Calculated properties

YV2Ru3 [P4/mmm] (on the lattice of YNb2Ru3) was studied in PBEsol+DMFT, where its computed band gap equals 0.00 eV.
Within GAM, ordered Sn$_{0.75}$Si$_{0.25}$ [I$\bar{4}$2d] (remark: doubtful: the k-mesh, or the interpolation on it, may be too coarse) is found to have a density of states within about 0.2 eV of the Fermi level of 0.509 states/eV per atom.
monoclinic niobium ditelluride was studied in r2SCAN+D3(BJ), where its lattice constant a equals 14.67 Å, its lattice constant b equals 3.665 Å, its lattice constant c equals 9.386 Å, its density equals 7.328 g/cm³, its mean distance to the nearest neighbour equals 2.741 Å and its β of the conventional cell equals 110.3 °. When it is measured, a = 19.436, b = 3.645, c = 9.327 Å (single crystal, 295 K, single-crystal XRD, on the paper's own axes) and the density is 7.6 g/cm³.
Within LDA, Sc$_{2}$Sr$_{2}$O$_{5}$ [C2/m] is found to have a hole mass (harmonic mean over directions) of 1.391 m_e.
C$_{8}$H$_{9}$FN$_{2}$O$_{3}$ [P$\bar{1}$] was studied in r2SCAN+D3(BJ), where its formation energy equals -0.47 eV/atom.
GeRuSi [Pnma] was studied in PET-OMat-S (machine-learned potential), where its volume equals 15.0 Å³/atom.
Within SevenNet-0+D3(BJ) (machine-learned potential), CdBeGeO$_{4}$ [I$\bar{4}$] is found to have a formation energy of -1.91 eV/atom.
Within HSE06, Ni$_{4}$ZrSb [F$\bar{4}$3m] ((001) plane strained biaxially by +2.4%) is found to have a computed band gap of 0.00 eV.
Within PBEsol, Ni$_{4}$Hf$_{8}$As$_{3}$P [Cm] is found to have a volume of 16.5 Å³/atom.
Within r²SCAN, Cu2Co2In3Sn [Pmm2] is found to have a volume of 17.1 Å³/atom.
Zn$_{4}$Ir$_{3}$ [R$\bar{3}$m] was studied in PBEsol, where its volume equals 14.6 Å³/atom.
A sheet of Nb2S3Te (+0.8% uniaxial strain along a shortest lattice vector) was studied in HSE06 (remark: doubtful), where its work function equals 6.02 eV.